- ordered Hg0.25Mg0.75S (No. 6), under an applied pressure of 4.5 GPa: GGA-PBEsol mean atomic volume 21.7 A^3/atom
- wurtzite AlN (No. 186), +1% biaxial strain parallel to (0001): GGA-PBEsol mean atomic volume 10.6 A^3/atom [experimental value: unstrained AlN (P63mc): volume 10.43 Å³/atom (diffraction)]
- AsS10SbTa2 (No. 6), under an applied pressure of 10 GPa: r²SCAN+D3(BJ)-ATM mean atomic volume 18.3 A^3/atom
- ordered BaSe0.5S0.5 (No. 123): GGA-PBE mean atomic volume 35.3 A^3/atom